Simulation summary

Measurements on unstrained MgSO4 (Pnma) find a volume of 11.35 Å³/atom (293 K, diffraction). When MgSO4 in I-4 (-0.5% uniaxial strain along [001]) is calculated with GGA-PBEsol, the volume per atom is 17.3 Å3/atom.
We ran r²SCAN on trigonal K2PdC2 in No. 164 and found that its volume per atom is 23.9 Å3/atom.